Cd2SeTe [P3m1], (11-20) surface, 4.4 Å film by r2SCAN -> electron affinity 3.39 eV
tetragonal tantalum arsenide (TaAs) [I4₁md], Sb_As, 1 out of 18 by PBEsol -> calculated energy gap between occupied and unoccupied states 0.000 eV
hexagonal AgMg₃(0001) surface [P6₃/mmc], 9.7 Å thick film by PBEsol (remark: doubtful) -> near-Fermi-level density of states (DOS, window half-width ≈ 0.2 eV) 0.383 states/eV per atom
moganite (silica) [C2/c], (001) face, 13.7 Å thick film by HSE06@PBE -> calculated minimum direct band gap 4.032 eV [observed: bulk SiO2 (P42/mnm): optical gap = 8.75 eV (single crystal, 290 K, optical absorption threshold)]
HfZrVSe₆, two-dimensional structure by PBE -> near-Fermi-level density of states (DOS, window half-width ≈ 0.4 eV) 0.441 states/eV per atom, spin polarisation in the vicinity of the Fermi level 73.36 %, largest local spin magnetic moment μ_spin 1.188 μ_B, mixing energy relative to isostructural Hf₂VSe₆ and Zr₂VSe₆ sheets -0.022 meV per atom
cubic ordered InSb₀.₇₅P₀.₂₅ [P-43m], V_In×, 32-atom supercell by LDA (remark: doubtful) -> net magnetic moment of the simulation cell (spin only) 0.002 μ_B, largest local spin magnetic moment μ_spin 0.000 μ_B
B2NP [R3m], (11-20) surface, 5.8 Å film by HSE06 -> electron affinity 3.85 eV
WMo3Se8 [P-6m2], neutral Se vacancy (site 1 of 4), 36-atom cell, from the pure elements by rev-vdW-DF2 -> defect formation enthalpy ΔHf 3.06 eV